| Formula | Space group | Theory | Result | experimental value |
|---|---|---|---|---|
| chalcopyrite ZnSiAs2 | I-42d | HSE06 | calculated direct gap Eg^dir 1.78 eV; volumetric mass density 4.66 g/cm^3; energy relative to competing phases -101 meV atom⁻¹ | smallest direct gap = 2.12 eV (300 K, reflectance spectra), density = 4.7 g/cm³ (chalcopyrite) |
| Pb₂ZnF₆ | No. 64 | HSE06 | calculated direct gap Eg^dir 6.06 eV | - |
| Tl2Te3 | Cc | HSE06 | calculated direct gap Eg^dir 1.22 eV | Tl2Te3 (C2/c): band gap = 0.7 eV |
| HfSnO₃ | No. 160 | r²SCAN | calculated direct gap Eg^dir 3.19 eV | - |
| LiMnCl4 | Fdd2 | r2SCAN+U+rVV10 | calculated direct gap Eg^dir 1.35 eV | - |
| BaHg₂ZnSe₄ | No. 23 | HSE06 | calculated direct gap Eg^dir 1.76 eV | - |
| Sr₂AlSbO₆ | No. 186 | r²SCAN | calculated direct gap Eg^dir 3.71 eV | - |
| TlYZrS6 | Imm2 | r2SCAN+rVV10 | calculated direct gap Eg^dir 1.25 eV | - |
| full-Heusler Fe₂TiSi | - | PBE | calculated direct gap Eg^dir 0.42 eV | Fe2TiSi (full Heusler L2_1, Fm-3m): band gap = 0.4 eV (film, 300 K, optical absorption) |
| NaLiTiO₃ | No. 12 | HSE06 | calculated direct gap Eg^dir 5.10 eV; volumetric mass density 3.47 g/cm^3 | - |
| Cs₃InBr₆ | No. 14 | HSE06 | calculated direct gap Eg^dir 4.25 eV | - |
| K₂LiInF₆ | No. 225 | HSE06 | calculated direct gap Eg^dir 7.81 eV; volumetric mass density 3.66 g/cm^3; energy relative to competing phases 4 meV atom⁻¹ | - |
| LiNO₃ | No. 167 | r2SCANh | calculated direct gap Eg^dir 5.17 eV; volumetric mass density 2.44 g/cm^3; energy relative to competing phases -264 meV atom⁻¹ | density = 2.38 g/cm³ (298 K) |
| MnSnF₄ | No. 109 | PBE+U | calculated direct gap Eg^dir 3.66 eV | - |
| SrCa₂F₆ | No. 71 | HSE06 | calculated direct gap Eg^dir 9.44 eV | - |
| LiFeAlH₆ | No. 216 | HSE06 | calculated direct gap Eg^dir 4.17 eV | - |
| Li₃AgI₄ | No. 215 | HSEsol | calculated direct gap Eg^dir 4.19 eV; volumetric mass density 4.10 g/cm^3; energy relative to competing phases 1 meV atom⁻¹ | - |
| ZnW₃N₆ | No. 194 | r²SCAN | calculated direct gap Eg^dir 1.87 eV | - |
| LiSc(CO₃)₂ | No. 148 | HSE06 | calculated direct gap Eg^dir 6.20 eV; volumetric mass density 2.86 g/cm^3; energy relative to competing phases -48 meV atom⁻¹ | - |
| Li₃AlN₂ | No. 72 | HSE06 | calculated direct gap Eg^dir 4.74 eV | Li3AlN2 (cubic, Ia-3): band gap = 4.4 eV |
| ZnBe₂Se₃ | No. 36 | HSE06 | calculated direct gap Eg^dir 4.15 eV | - |
| KCr₃O₈ | No. 164 | r²SCAN | calculated direct gap Eg^dir 1.63 eV | - |
| Li₂GeSe₂S | No. 36 | HSE06 | calculated direct gap Eg^dir 2.95 eV | - |
| LiLaAu4O8 | I-4 | HSE06 | calculated direct gap Eg^dir 3.20 eV | - |
| Li2GeVO5 | P4/nmm | r²SCAN | calculated direct gap Eg^dir 1.51 eV | - |
| Ba₂CdTeO₆ | No. 225 | HSE06 | calculated direct gap Eg^dir 2.87 eV | Ba2CdTeO6 (I4/m): band gap = 3.3 eV (powder, diffuse reflectance) |
| Lu₃O₄F | No. 15 | HSE06 | calculated direct gap Eg^dir 3.89 eV | - |
| TiO2(B) | C2/m | HSE06 | calculated direct gap Eg^dir 4.65 eV; volumetric mass density 3.75 g/cm^3; energy relative to competing phases -159 meV atom⁻¹ | density = 3.73 g/cm³ (TiO2(B), monoclinic); TiO2 (anatase, I41/amd): smallest direct gap = 3.98 eV (experiment quoted from earlier work) |
| GaAl₂P₃ | No. 115 | r2SCANh | calculated direct gap Eg^dir 2.32 eV; volumetric mass density 2.94 g/cm^3; energy relative to competing phases 2 meV atom⁻¹ | - |
| ThNCl | No. 129 | HSE06 | calculated direct gap Eg^dir 3.99 eV | - |
| LiSrSeF | No. 129 | HSEsol | calculated direct gap Eg^dir 4.05 eV; volumetric mass density 4.33 g/cm^3; energy relative to competing phases 37 meV atom⁻¹ | - |
| Zn₂FeOCl₅ | No. 25 | r2SCAN+U+rVV10 | calculated direct gap Eg^dir 2.26 eV | - |